formula  space group  case  theory  calculated electronic band gap [eV]  experiment
Li2O  Pnma  +1.6% uniaxial strain along [100], other dimensions held  HSE06  7.42  unstrained Li2O (Fm-3m): optical gap = 6.6 eV (optical absorption)
tetragonal ordered Sc0.5Al0.5N  P4/mmm, No. 123  biaxial ε∥ = +2.4%, (001) plane  HSE06  1.87  -
rhombohedral RhNaSe2  R-3m, No. 166  -  r²SCAN-L  0.77  -
monoclinic Ga6P3Sb2As  Cm, No. 8  -  HSEsol  1.00  -